Calculated properties

At the PET-OMat-S (machine-learned potential) level, SrRhNi [Imma] shows a formation energy of -0.2 eV per atom.
According to hybrid DFT (HSE06), HfZrPdZn [P4mm] (remark: doubtful: it includes the strain energy of another functional's geometry) has a formation energy of -0.4 eV per atom.
At the hybrid DFT (HSE06) level, Ta$_{2}$WMoN$_{4}$ [Pmm2] shows a density of states within about 0.2 eV of the Fermi level of 0.341 states/eV per atom.
According to DFT (r2SCAN), Sc$_{2}$HfIr$_{2}$ [P$\bar{3}$m1] has a density of states within about 0.2 eV of the Fermi level of 0.550 states/eV per atom.
At the GFN1-xTB (tight binding) level, Ge$_{5}$Si [I$\bar{4}$m2] shows a volume of 24 Å³ per atom.
Measurements on unstrained Be3N2 (Ia-3) find a volume of 6.75 Å³/atom (diffraction). According to DFT (r2SCAN), hexagonal Be$_{3}$N$_{2}$ ((0001)-plane biaxial strain: +1.2%) has a volume of 7 Å³ per atom.
At the HSE12 level, Sc2HfTe4 [Cmmm] shows a theoretical band gap of 0.0 eV.
At the DFT (PBEsol) level, RbBrCl2 [R-3m] (remark: without LO-TO splitting) shows a highest zone-center phonon frequency of 276 cm⁻¹.
According to DFT (PBEsol), ScTiCuGa [P4mm] has an elastic constant C13 of 106.1 GPa, an elastic constant C33 of 137.6 GPa, an elastic constant C44 of 76.87 GPa, a Drude plasma energy (mean over directions) of 2.821 eV, a Drude plasma energy (in the basal plane) of 3.031 eV and a Drude plasma energy (along c) of 2.346 eV.
At the DFT (PBEsol) level, HfNbPd [P4/nmm] (on the lattice of HfNbAg) (remark: doubtful) shows a Drude plasma energy (mean over directions) of 4.150 eV and a Drude plasma energy (in the basal plane) of 4.236 eV.
At the DFT (PBEsol) level, B2Al4P5As [P3m1] (+1.5% biaxial strain in the (0001) plane, other dimensions held) shows an energy relative to the unstrained cell of 5.150 meV/atom and a mean in-plane stress, positive in tension of 2.998 GPa.
According to r²SCAN+rVV10, ordered Sn$_{0.6}$Ge$_{0.4}$S$_{2}$ [P$\bar{3}$m1] ((0001)-plane biaxial strain: -1.6%) has a strain normal to the (0001) plane of 1.196 %.